{"compound": "Na2ZrAs2", "space_group": "P-3m1", "method": "HSE06", "theoretical minimum direct band gap [eV]": 0.907}
{"compound": "Zr2Au2GaAl", "space_group": "P-6m2", "method": "LAK", "electronic density of states near the Fermi level (within about 0.2 eV) [states/eV per atom]": 0.711}
{"compound": "magnesium cadmium mercury telluride MgCdHg4Te6", "space_group": "P3m1, trigonal", "system": "+1% equibiaxial strain in (0001)", "method": "r2SCAN", "(0001) out-of-plane strain [%]": -0.764}
{"compound": "fluorite-type cobalt disilicide", "method": "HSE06", "electronic density of states near the Fermi level (within about 0.4 eV) [states/eV per atom]": 0.218}
{"compound": "TiPtS2Se2", "space_group": "P-3m1, trigonal", "method": "revTPSS", "remark": "doubtful: it includes the strain energy of another functional's geometry", "formation enthalpy [eV/atom]": -0.80}
{"compound": "Hf4SnC2As", "space_group": "P-6m2, hexagonal", "method": "PBEsol", "electronic density of states near the Fermi level (within about 0.2 eV) [states/eV per atom]": 0.255, "Voigt–Reuss–Hill shear modulus [GPa]": 106.7, "polycrystalline Young's modulus (Hill) [GPa]": 262.6, "C11 [GPa]": 284.0, "C12 [GPa]": 84.10, "C13 [GPa]": 107.1}
{"compound": "Rh3NiGa2 intermetallic", "space_group": "Cmmm, orthorhombic", "method": "LDA", "magnetic moment [μ_B/atom]": 0.12}
{"compound": "scandium tantalum oxide Sc3TaO7", "space_group": "C222_1, orthorhombic", "method": "GW (G0W0 from PBEsol)", "theoretical VBM–CBM gap [eV]": 5.17}
{"compound": "sodium silver gold fluoride Na3Ag2AuF6", "space_group": "C2/m, monoclinic", "system": "+1.6% (001) biaxial strain, out-of-plane dimension fixed", "method": "r²SCANh", "theoretical minimum direct band gap [eV]": 3.247}
{"compound": "barium tetrafluorostannate (BaSnF4)", "space_group": "P4/mmm, tetragonal", "method": "HSE06", "theoretical VBM–CBM gap [eV]": 3.89}
{"compound": "3R-copper indium oxide", "system": "under uniaxial strain of +0.75% in the [11-20] direction", "method": "PBEsol", "volume [A^3/atom]": 13.7, "experiment": "unstrained CuInO2 (R-3m): volume 13.60 Å³/atom (diffraction)"}
{"compound": "Ga7P5As2", "space_group": "R3m, rhombohedral", "method": "PBEsol", "volume [A^3/atom]": 20.8}
{"compound": "Sc3CoPt2", "space_group": "P4/mmm", "method": "PBEsol", "minimum optical phonon frequency ω_min at the Γ point (imaginary modes negative) [cm⁻¹]": 65.47}
{"compound": "YAlCO", "space_group": "R-3m, rhombohedral", "method": "MACE-MPA-0 (machine-learned potential)", "Voigt–Reuss–Hill shear modulus [GPa]": 90.07, "polycrystalline Young's modulus (Hill) [GPa]": 226.6, "C11 [GPa]": 278.4, "C12 [GPa]": 97.99, "C13 [GPa]": 96.67, "C33 [GPa]": 263.3}
{"compound": "InGaB3P5", "space_group": "Cm, monoclinic", "method": "r2SCAN", "hole effective mass (harmonic mean over directions) [m0]": 0.330}
{"compound": "magnesium cadmium zinc sulfide MgCdZn2S4", "space_group": "P-42m, tetragonal", "method": "SevenNet-0 (machine-learned potential)", "bulk modulus [GPa]": 61}